First-principles data

crystal & space group & functional & result & measured \\
\hline
LiInSiO$_4$ olivine & - & r2SCAN & volume per atom 11 Å³ per atom & volume 11.02 Å³/atom (293 K, diffraction) \\
NdTaO4 & I222 & PBEsol & formation energy -3.2 eV atom⁻¹ & - \\
Ca3ZnGe3 & C2/m & r2SCAN & ρ$_{calc}$ 4.19 g/cm³; energy above the lowest-energy combination of other phases 29 meV/atom; atomization energy per atom 3.44 eV atom⁻¹; DOS(E$_F$) 0.21 per eV per atom & - \\
monoclinic CrAl$_2$C$_2$ (110) surface & C2 & r2SCAN & surface energy 1.6 J m⁻² & - \\